* calcium yttrium selenide (CaYSe2) (P4/mmm): optB88-vdW mean atomic volume 24.8 Å3/atom
* tantalum titanium tungsten carbide (Ta3TiW2C3) (P3m1): optB86b-vdW mean atomic volume 13.2 Å3/atom
* indium silver arsenide (InAgAs2) (P2/m): HSE06 (remark: doubtful: it relaxed to a cell whose proportions differ from the given one's by over 8%) mean atomic volume 22.6 Å3/atom
* zirconium tantalum carbide (Zr2TaC3) (Immm): MS-B86bl mean atomic volume 12.3 Å3/atom
* ordered NaIn0.5Ga0.5Te2 (I-4): PET-OMAD-S (machine-learned potential) mean atomic volume 35.3 Å3/atom
* Ta-Ti-Ni-Al compound TaTi2Ni6Al3 (Immm): HSE06 mean atomic volume 12.7 Å3/atom
* barium lanthanum copper selenide (BaLaCuSe4) (I4mm): r2SCAN+D4 mean atomic volume 25.2 Å3/atom
* Al2SrTe2Se2 (Pnc2): PBEsol mean atomic volume 29.0 Å3/atom
* zirconium tantalum carbide (ZrTa3C4) (I4/mmm): AM05 mean atomic volume 11.3 Å3/atom
* Mg-Rh-Ir compound Mg4Rh3Ir (R-3m): HSEsol mean atomic volume 14.3 Å3/atom
* scandium gallium nitride (Sc5GaN6) (Cm): TM mean atomic volume 14.0 Å3/atom
* MgCuF4 (P21/c): BEEF-vdW mean atomic volume 11.9 Å3/atom
* chromium silicide (CrSi2) (Fddd): HSE06 mean atomic volume 11.4 Å3/atom [experiment: CrSi2 (P6422): volume = 12.02 Å³/atom (diffraction)]
* Zr-Ru-Fe-Sn compound ZrRuFeSn (F-43m), uniaxial [110] strain of +2.4%: r²SCAN mean atomic volume 16.1 Å3/atom
* φ-In2Ag (I4/mcm), under 2 GPa: PET-MAD-S 1.6 (machine-learned potential) mean atomic volume 21.8 Å3/atom [experiment: In2Ag (I4/mcm) at ambient pressure: volume = 22.17 Å³/atom (diffraction)]
* lanthanum gold oxide (LaAuO) (P4/nmm): mBEEF mean atomic volume 20.7 Å3/atom
* As4Se3 (R-3m), uniaxial [1-100] strain of +0.75%: r2SCAN+D3(BJ) mean atomic volume 22.8 Å3/atom
* Y2Au2Te (P-6m2): MACE-MPA-0 (machine-learned potential) mean atomic volume 27.0 Å3/atom
* cubic InP (F-43m): LDA+SOC mean atomic volume 24.7 Å3/atom [experiment: volume = 25.03 Å³/atom (diffraction)]
* sodium oxide (NaO3) (P2_1): r2SCAN+rVV10 mean atomic volume 12.6 Å3/atom [experiment: NaO3 (Imm2): volume = 13.33 Å³/atom (diffraction)]
* LiGaSSe (I212121): r²SCAN mean atomic volume 21.6 Å3/atom
* LaThN2I (P21/m), at 3 GPa: HSE06 mean atomic volume 24.5 Å3/atom
* calcium zinc phosphide (Ca3Zn2P4) (C2/m): r²SCAN mean atomic volume 20.3 Å3/atom
* LaSc3S4 (Pm-3m), -1.5% biaxial strain in the (001) plane: HSE06 mean atomic volume 19.3 Å3/atom